DFT results

## Mn<sub>4</sub>Ta<sub>2</sub>O<sub>9</sub> (P-3c1), at 300 K
r2SCAN+U results
frequency at 50% cumulative lattice thermal conductivity: 56 cm⁻¹
frequency at 90% cumulative lattice thermal conductivity: 152 cm⁻¹

## Co<sub>3</sub>Cr<sub>4</sub>(PO<sub>4</sub>)<sub>6</sub> (P-1)
r2SCAN+U results
NN P–O separation: 1.48 Å
NN Cr–O separation: 1.89 Å
NN Co–O separation: 2.00 Å

## NiHf<sub>2</sub>S<sub>4</sub> (Cm)
r2SCAN meta-GGA results
ΔE<sub>f</sub>: -1.53 eV per atom

## γ-SeO<sub>2</sub>
HSE06 hybrid DFT results
ε<sub>inf</sub>: 3.78
RI: 1.94
linear birefringence: 0.315
normal-incidence reflectivity from ε<sub>∞</sub>: 0.103
electronic polarizability α<sub>e</sub>: 4.79 Å³ per formula unit
expt.: SeO2 (P42/mbc): refractive index = 1.76 (at 589 nm), size of the birefringence = 0.03 (at 589 nm)

## LiFeGe<sub>2</sub>O<sub>6</sub> (C2/c)
r2SCAN+U and HSE06 results
ε<sub>inf</sub>: 3.63
ionic dielectric constant ε<sub>ion</sub>: 6.91
RI: 1.91
linear birefringence: 0.044
normal-incidence reflectivity from ε<sub>∞</sub>: 0.097
electronic polarizability α<sub>e</sub>: 12.2 Å³ per formula unit

## Cs<sub>5</sub>Br<sub>4</sub>Cl (Immm)
r2SCAN+rVV10 results
rms displacement of Cs along the a axis at 298 K: 0.186 Å
b-axis RMS displacement of Cs at 298 K: 0.191 Å
u<sub>rms</sub> of Cs along c at 298 K: 0.187 Å
rms displacement of Br along the a axis at 298 K: 0.192 Å
b-axis RMS displacement of Br at 298 K: 0.192 Å
u<sub>rms</sub> of Br along c at 298 K: 0.193 Å

## RbSbB2O6 (Cc)
r2SCAN meta-GGA results
single-crystal elastic constant C11: 84.4 GPa
single-crystal elastic constant C12: 35.0 GPa
single-crystal elastic constant C13: 80.0 GPa
single-crystal elastic constant C22: 179 GPa
single-crystal elastic constant C23: 24.7 GPa
single-crystal elastic constant C33: 122 GPa

## UFe4P12 (Im-3)
r2SCAN and PBEsol+U results
ε<sub>inf</sub>: 21.2
ionic dielectric constant ε<sub>ion</sub>: 13.2
RI: 4.60
linear birefringence: 0.000
normal-incidence reflectivity from ε<sub>∞</sub>: 0.413
electronic polarizability α<sub>e</sub>: 48.3 Å³ per formula unit
expt.: electronic permittivity = 17 (filled skutterudite, cubic, single crystal, infrared reflectance with Kramers-Kronig analysis)

## BaFe<sub>2</sub>OS<sub>2</sub> (Pmmn)
r2SCAN and HSE06 results
static relative permittivity: 13.2

## ScInS<sub>3</sub> (Cmc2<sub>1</sub>), holes
r2SCAN + spin-orbit coupling results
absolute Seebeck coefficient S(T = 600 K) at doping level N = 1e+18 cm⁻³: 568 μV K⁻¹
absolute Seebeck coefficient S(T = 600 K) at doping level N = 1e+19 cm⁻³: 371 μV K⁻¹
absolute Seebeck coefficient S(T = 600 K) at doping level N = 1e+20 cm⁻³: 184 μV K⁻¹
absolute Seebeck coefficient S(T = 600 K) at doping level N = 1e+21 cm⁻³: 66 μV K⁻¹

## BaSb<sub>2</sub>B<sub>2</sub>O<sub>7</sub> (R32), holes
HSE06 + spin-orbit coupling results
(PF/τ)_max (300 K): 4.3 ×10¹⁰ W/(m K² s)
(PF/τ)_max (600 K): 10 ×10¹⁰ W/(m K² s)
(PF/τ)_max (900 K): 15 ×10¹⁰ W/(m K² s)

## Tl<sub>2</sub>CeSb<sub>2</sub>S<sub>6</sub> (C2/m)
r2SCAN+rVV10 results
remark: has imaginary modes; without LO-TO splitting
top zone-centre optical mode: 275 cm⁻¹

## CuPdTeO<sub>6</sub> (C2/c), at 300 K
r2SCAN meta-GGA results
κ<sub>lat</sub> (a axis): 13 W/m·K
lattice thermal conductivity along the b axis: 14 W/m·K
κ<sub>lat</sub> (c axis): 6.1 W/m·K

## Sr<sub>2</sub>As (I4/mmm)
r2SCAN+rVV10 results
rms atomic displacement of strontium per Cartesian direction at 0 K: 0.049 Å
rms atomic displacement of arsenic per Cartesian direction at 0 K: 0.048 Å

## D03 Ta<sub>3</sub>W
r2SCAN meta-GGA results
directionally averaged linear thermal expansion coefficient α<sub>L</sub> at 100 K: 4.5 10⁻⁶/K
directionally averaged linear thermal expansion coefficient α<sub>L</sub> at 200 K: 5.7 10⁻⁶/K
directionally averaged linear thermal expansion coefficient α<sub>L</sub> at 300 K: 6.0 10⁻⁶/K
directionally averaged linear thermal expansion coefficient α<sub>L</sub> at 400 K: 6.2 10⁻⁶/K
directionally averaged linear thermal expansion coefficient α<sub>L</sub> at 500 K: 6.3 10⁻⁶/K
directionally averaged linear thermal expansion coefficient α<sub>L</sub> at 700 K: 6.4 10⁻⁶/K

## CaVP2O7 (P-1), at 300 K
r2SCAN+U results
100 × F<sub>cubic</sub>/F<sub>harmonic</sub> at classical thermal displacements: 13
percentage contribution of four-phonon processes to the scattering of heat-carrying phonons: 15
wave-like tunneling share of κ<sub>L</sub> in percent: 17

## Na<sub>2</sub>MgGeO<sub>4</sub> (Pc)
r2SCAN meta-GGA results
band center of the strongest IR absorption: 738 cm⁻¹
band strength A of the most intense IR absorption: 476 km/mol
total IR intensity: 3265 km/mol
frequency of the highest polar LO mode: 816 cm⁻¹

## Hf<sub>7</sub>TiO<sub>16</sub> (P1)
r2SCAN meta-GGA results
upper bound on the polarization switching barrier: 82.9 meV/atom
upper limit on the depth of the polar energy well: 13.2 meV/atom
ideal polarisation reversal field (upper limit): 84.3 MV/cm
energy of the nonpolar reference structure relative to the polar phase: 82.9 meV/atom

## Ca<sub>3</sub>Cr<sub>3</sub>N<sub>5</sub> (P-1), at 300 K
r2SCAN meta-GGA results
100 × F<sub>cubic</sub>/F<sub>harmonic</sub> at classical thermal displacements: 18
percentage contribution of four-phonon processes to the scattering of heat-carrying phonons: 8
wave-like tunneling share of κ<sub>L</sub> in percent: 18

## Ba<sub>2</sub>Si<sub>3</sub>O<sub>8</sub> (P2<sub>1</sub>), at 600 K
r2SCAN meta-GGA results
frequency ω at which the normalized cumulative κ<sub>L</sub> of 100 nm grains reaches 50%: 55 cm⁻¹
frequency ω at which the normalized cumulative κ<sub>L</sub> of 100 nm grains reaches 90%: 629 cm⁻¹

## Ba<sub>3</sub>Ti<sub>3</sub>O<sub>6</sub>(BO<sub>3</sub>)<sub>2</sub> (P-62m), holes
r2SCAN + spin-orbit coupling results
remark: The holes are so heavy that they may hop rather than move in bands, which the calculation assumes
(PF/τ)_max (300 K): 15 ×10¹⁰ W/(m K² s)
(PF/τ)_max (600 K): 25 ×10¹⁰ W/(m K² s)
(PF/τ)_max (900 K): 31 ×10¹⁰ W/(m K² s)

## Ba<sub>3</sub>MgTaNbO<sub>9</sub> (P3m1)
r2SCAN meta-GGA results
remark: signs depend on the cell's orientation
nonlinear optical coefficient d<sub>31</sub>: -1.02 pm/V
nonlinear optical coefficient d<sub>22</sub>: -0.83 pm/V
nonlinear optical coefficient d<sub>33</sub>: -0.16 pm/V

## Ca5Si2N6 (C2/c)
r2SCAN meta-GGA results
rms displacement of N along the a axis at 298 K: 0.088 Å
b-axis RMS displacement of N at 298 K: 0.086 Å
u<sub>rms</sub> of N along c at 298 K: 0.077 Å

## Tl<sub>2</sub>AgI<sub>3</sub> (R-3)
r2SCAN and r2SCAN+rVV10 results
ε<sub>inf</sub>: 6.30
ionic dielectric constant ε<sub>ion</sub>: 12.9
RI: 2.51
linear birefringence: 0.031
normal-incidence reflectivity from ε<sub>∞</sub>: 0.185
electronic polarizability α<sub>e</sub>: 31.4 Å³ per formula unit